First-principles data

Task: estimate the DFT-PBEsol result for a sheet of Zr2HfSnTe8 (+0.8% biaxial strain in its plane) (remark: doubtful).
Answer: electronic density of states near the Fermi level (within about 0.2 eV) 0.318 states/eV per atom

Q: What does DFT (LDA) give for platinum?
A: The electronic density of states near the Fermi level (within about 0.2 eV) is 1.751 states/eV per atom, the ⟨v<sub>F</sub>⟩ is 4.406 10⁵ m/s, the modulus of rigidity (Hill average) is 71.16 GPa, the Hill Young's modulus E<sub>H</sub> is 198.2 GPa, the elastic stiffness coefficient c<sub>11</sub> is 380.8 GPa and the elastic stiffness coefficient c<sub>12</sub> is 270.6 GPa.
In the lab, it shows a shear modulus of 60.9 GPa (fcc, 298 K, annealed), a Young's modulus of 168 GPa (fcc), a C11 of 346.7 GPa (cubic, single crystal) and a C12 of 251 GPa (fcc).

Q: What does WC give for Ta<sub>2</sub>HfSi<sub>6</sub> (C222, #21) (+0.8% biaxial strain in the (010) plane)?
A: The electronic density of states near the Fermi level (within about 0.2 eV) is 0.221 states/eV per atom.

Task: estimate the DFT (LDA) result for TiSnO<sub>2</sub>Te (Pmm2, #25).
Answer: electronic density of states near the Fermi level (within about 0.2 eV) 0.091 states/eV per atom

Q: What does DFT-PBE give for Al<sub>3</sub>CuCo<sub>2</sub>W<sub>2</sub> (Pmmm, #47) (at 8 GPa)?
A: The electronic density of states near the Fermi level (within about 0.2 eV) is 0.739 states/eV per atom.

Task: estimate the revPBE result for InAg (R-3m, #166).
Answer: electronic density of states near the Fermi level (within about 0.2 eV) 0.334 states/eV per atom

Q: What does vdW-DF-C09 give for AuPd<sub>6</sub>Mg (P4/mmm, #123) (+1.5% biaxial strain in the (110) plane)?
A: The electronic density of states near the Fermi level (within about 0.2 eV) is 0.999 states/eV per atom.

Task: estimate the revTPSS result for CoHfSi (F-43m, #216) (-2.25% biaxial strain in the (110) plane).
Answer: electronic density of states near the Fermi level (within about 0.2 eV) 1.259 states/eV per atom, ⟨v<sub>F</sub>⟩ 1.835 10⁵ m/s, spin polarisation near the Fermi level -30.76 % and largest local magnetic moment (spin contribution) 0.481 Bohr magnetons

Q: What does DFT-PBEsol give for TiWCN (P2/m, #10)?
A: The electronic density of states near the Fermi level (within about 0.2 eV) is 0.504 states/eV per atom.

Q: What does DFT-PBEsol give for calcium digermanide (Cmmm, #65)?
A: The electronic density of states near the Fermi level (within about 0.2 eV) is 0.367 states/eV per atom, the ⟨v<sub>F</sub>⟩ is 7.715 10⁵ m/s and the structural energy difference relative to the P63mc form is 91.12 meV/atom.

Q: What does DFT-PBE give for ordered Ta<sub>0.5</sub>Nb<sub>0.5</sub>P (P4/mmm, #123) (remark: doubtful)?
A: The electronic density of states near the Fermi level (within about 0.2 eV) is 0.748 states/eV per atom and the ⟨v<sub>F</sub>⟩ is 6.136 10⁵ m/s.

Q: What does WC give for MoCrSi2 (P21) (+1.6% biaxial strain in the (100) plane)?
A: The electronic density of states near the Fermi level (within about 0.2 eV) is 0.931 states/eV per atom.

Q: What does DFT-r2SCAN give for a two-dimensional crystal of ZrSn<sub>2</sub>Te<sub>4</sub>Se<sub>2</sub>?
A: The electronic density of states near the Fermi level (within about 0.2 eV) is 0.255 states/eV per atom.

Task: estimate the PW91 result for L12 NiFe<sub>3</sub>.
Answer: electronic density of states near the Fermi level (within about 0.2 eV) 1.369 states/eV per atom, ⟨v<sub>F</sub>⟩ 2.640 10⁵ m/s, spin polarisation near the Fermi level 17.53 % and largest local magnetic moment (spin contribution) 1.825 Bohr magnetons

Q: What does DFT-r2SCAN give for HfNbC2 (P4/mmm)?
A: The electronic density of states near the Fermi level (within about 0.2 eV) is 0.281 states/eV per atom, the ⟨v<sub>F</sub>⟩ is 7.519 10⁵ m/s, the modulus of rigidity (Hill average) is 204.7 GPa, the Hill Young's modulus E<sub>H</sub> is 493.1 GPa, the elastic stiffness coefficient c<sub>11</sub> is 540.2 GPa and the elastic stiffness coefficient c<sub>12</sub> is 165.1 GPa.

Task: estimate the DFT-r2SCAN result for triiron silicide (Pm-3m, #221) (on the lattice of Fe3Ge).
Answer: electronic density of states near the Fermi level (within about 0.2 eV) 0.411 states/eV per atom, ⟨v<sub>F</sub>⟩ 5.146 10⁵ m/s, spin polarisation near the Fermi level 1.00 % and largest local magnetic moment (spin contribution) 2.712 Bohr magnetons
When unstrained Fe3Si (DO3 ordered, Fm-3m) is measured, the ordered moment is 1.35 μB (for Fe, polarized neutron diffraction).

Q: What does DFT-PBEsol give for W2CrN3 (P-6m2) (remark: not the ground state)?
A: The electronic density of states near the Fermi level (within about 0.2 eV) is 0.772 states/eV per atom, the spin polarisation near the Fermi level is 37.30 % and the largest local magnetic moment (spin contribution) is 1.459 Bohr magnetons.

Q: What does DFT-r2SCAN give for WC-type NbN (P-6m2) (-1.6% biaxial strain in the (0001) plane)?
A: The electronic density of states near the Fermi level (within about 0.2 eV) is 0.078 states/eV per atom, the strain energy is 13.87 meV/atom and the average of the two in-plane principal stresses (tension taken as positive) is -13.10 GPa.

Q: What does PW91 give for AuPd (R-3m, #166)?
A: The electronic density of states near the Fermi level (within about 0.2 eV) is 0.621 states/eV per atom and the ⟨v<sub>F</sub>⟩ is 5.300 10⁵ m/s.

Q: What does DFT-r2SCAN give for NiAs-type molybdenum mononitride (+1% biaxial strain in the (0001) plane)?
A: The electronic density of states near the Fermi level (within about 0.2 eV) is 0.441 states/eV per atom and the ⟨v<sub>F</sub>⟩ is 7.234 10⁵ m/s.

Q: What does TPSS give for BiAg<sub>4</sub> (Ccce, #68)?
A: The electronic density of states near the Fermi level (within about 0.2 eV) is 0.323 states/eV per atom.

Q: What does DFT-r2SCAN give for tantalum disulfide (P6<sub>3</sub>/mmc, #194) (on the lattice of TaSe2)?
A: The electronic density of states near the Fermi level (within about 0.2 eV) is 0.801 states/eV per atom.

Task: estimate the DFT (LDA) result for CSi<sub>2</sub> (Imma, #74).
Answer: electronic density of states near the Fermi level (within about 0.2 eV) 0.304 states/eV per atom

Q: What does DFT (LDA) give for YBaCuFeO5 (P4mm) (+3% uniaxial strain along [001], other dimensions held) (remark: doubtful)?
A: The electronic density of states near the Fermi level (within about 0.2 eV) is 0.357 states/eV per atom.